Calculated properties

Task: estimate the r²SCAN+D3(BJ) result for SnPtS2Se2 (P-3m1) (+1% biaxial strain in the (0001) plane).
Answer: strain along the (0001) plane normal -1.506 %

Task: estimate the DFT (r2SCAN) result for Pt2IrCu3 (P4/mmm).
Answer: density of electronic states g(E) within roughly 0.2 eV on either side of the Fermi level 1.149 states/eV per atom, Drude ħω_p (rms average over x, y and z) 6.199 eV, ħω_p,ab 6.730 eV, intraband plasma frequency ωp (E ∥ c) 4.971 eV, (ρλ)_avg over directions 6.434 10⁻¹⁶ Ω m² and ρλ perpendicular to the c-axis 5.425 10⁻¹⁶ Ω m²

Task: estimate the B3LYP+SOC result for ordered Hg0.5Zn0.5Se0.5Te0.5 (R3m).
Answer: computed Eg 0.42 eV

Task: estimate the DFT-PBEsol result for Ti3Pt3SnSi2 (Imm2).
Answer: direction-averaged hole mass mh (harmonic mean) 0.740 m0, GH 69.77 GPa, polycrystalline Young's modulus (Hill) 183.8 GPa, VRH Poisson's ratio 0.318 and speed of sound (longitudinal, polycrystalline) 5.237 km s⁻¹

Measurements on BaNb2O6 (P21/c) find a volume of 13.86 Å³/atom (diffraction).
Q: What does PBE0-1/3 give for BaNb2O6 (Pbam)?
A: The mean atomic volume is 13.7 Å³ per atom.

Task: estimate the DFT-PBEsol result for ordered Hg0.4Mg0.6S0.6Te0.4 (R3m) (remark: without LO-TO splitting).
Answer: highest optical phonon frequency at Γ 363 1/cm

Task: estimate the DFT (r2SCAN) result for SbRuF6 (R-3).
Answer: total magnetic moment per atom 0.12 μ_B/atom

Task: estimate the DFT (LDA) result for ordered TiTaSe0.5S0.5 (Imma).
Answer: density of electronic states g(E) within roughly 0.4 eV on either side of the Fermi level 0.595 states/eV per atom

Task: estimate the DFT (r2SCAN) result for MgAu4Sn (F-43m).
Answer: density 12.98 g/cm3, ⟨dNN⟩ 2.915 Å, unit-cell edge length a 7.809 Å and mean distance d_avg of the 6 nearest atoms from the Au site 2.761 Å

Q: What does DFT-PBEsol give for HYSe2 (R3m)?
A: The formation energy is -0.81 eV atom⁻¹.

Task: estimate the DFT (r2SCAN) result for Ti2CuAl3 (P3m1).
Answer: density 4.232 g/cm3, ⟨dNN⟩ 2.688 Å, unit-cell edge length a 2.881 Å, cell length c 13.11 Å and mean distance d_avg of the 12 nearest atoms from the Cu site 2.729 Å

Q: What does DFT (r2SCAN) give for W2CGe (R3m)?
A: The mean atomic volume is 13.2 Å³ per atom.

Q: What does DFT-PBEsol give for Cs2P2S5O (Imm2)?
A: The mean atomic volume is 29.5 Å³ per atom.

Task: estimate the rev-vdW-DF2 result for As2O3 (arsenic trioxide) (R3m) (remark: doubtful: it relaxed to a cell whose proportions differ from the given one's by over 8%).
Answer: lowest ω_opt(Γ) (< 0 if imaginary) 30.93 1/cm

Task: estimate the r²SCAN+SOC result for double perovskite Ba2CdWO6 (Fm-3m).
Answer: computed minimum direct band gap 3.623 eV

Q: What does hybrid DFT (HSE06) give for GaAl3As3Bi (R3m)?
A: The computed Eg is 0.89 eV.

Task: estimate the DFT-PBEsol result for LaCuS2 (P3m1) (at p = 2 GPa).
Answer: computed Eg 1.42 eV

Task: estimate the DFT (r2SCAN) result for CsBiSTe (R3m) (remark: without LO-TO splitting).
Answer: highest optical phonon frequency at Γ 204 1/cm

When Rb2SnCl6 (Fm-3m) is measured, the formation enthalpy is -1529 kJ/mol (single crystal, 298 K).
Q: What does DFT (r2SCAN) give for vacancy-ordered double perovskite rubidium hexachlorostannate (Fm-3m)?
A: The formation energy is -1.76 eV atom⁻¹.

Task: estimate the DFT (r2SCAN) result for Ag2GaBSSe3 (P1) ((001) biaxial strain, ε = +2%) (remark: without LO-TO splitting).
Answer: highest optical phonon frequency at Γ 593 1/cm

Task: estimate the DFT-PBEsol result for ordered Sn0.5Ge0.5S0.25Te0.75 (R3m).
Answer: elastic constant C33 52.76 GPa, elastic constant C44 34.11 GPa, VRH Poisson's ratio 0.239, speed of sound (longitudinal, polycrystalline) 3.579 km s⁻¹, transverse sound velocity vt of the polycrystalline aggregate 2.096 km s⁻¹ and Debye temperature from elastic constants 231.3 K

Task: estimate the hybrid DFT (HSE06) result for KGdTe2 (R-3m) (under uniaxial strain of +1.6% in the [0001] direction).
Answer: total magnetic moment per atom 1.75 μ_B/atom

Q: What does vdW-DF-cx give for ordered Hf0.25Zr0.75GaSb (I4mm) (remark: doubtful: it includes the strain energy of another functional's geometry)?
A: The formation energy is -0.47 eV atom⁻¹.

Task: estimate the BEEF-vdW result for Ta2Nb4CN2 (C2).
Answer: density of electronic states g(E) within roughly 0.2 eV on either side of the Fermi level 0.329 states/eV per atom

Task: estimate the hybrid DFT (HSE06) result for HfNiCuIn (F-43m).
Answer: incompressibility 142 GPa

Q: What does HISS give for ordered In0.75Ga0.25N (P-43m)?
A: The lowest ω_opt(Γ) (< 0 if imaginary) is 134.1 1/cm.

Task: estimate the DD-PBE0 result for As4SiS8 (F-43m).
Answer: computed Eg 1.45 eV

Q: What does DFT (r2SCAN) give for Pt2CdGa (P4/mmm)?
A: The elastic constant C33 is 218.1 GPa, the elastic constant C44 is 49.08 GPa, the VRH Poisson's ratio is 0.386, the speed of sound (longitudinal, polycrystalline) is 3.917 km s⁻¹, the transverse sound velocity vt of the polycrystalline aggregate is 1.691 km s⁻¹ and the Debye temperature from elastic constants is 226.2 K.

Task: estimate the DFT (LDA) result for AgBC4N4 (P-43m).
Answer: mean atomic volume 17.9 Å³ per atom

Task: estimate the DFT (r2SCAN) result for Fe7Ga (I4/mmm).
Answer: lowest ω_opt(Γ) (< 0 if imaginary) 148.1 1/cm

Task: estimate the HISS result for ordered Cd0.25Zn0.25Hg0.5S0.25Te0.75 (Amm2).
Answer: computed Eg 1.02 eV

Q: What does rSCAN give for Ba3InO (Pm-3m) (remark: doubtful: it includes the strain energy of another functional's geometry)?
A: The formation energy is -1.40 eV atom⁻¹.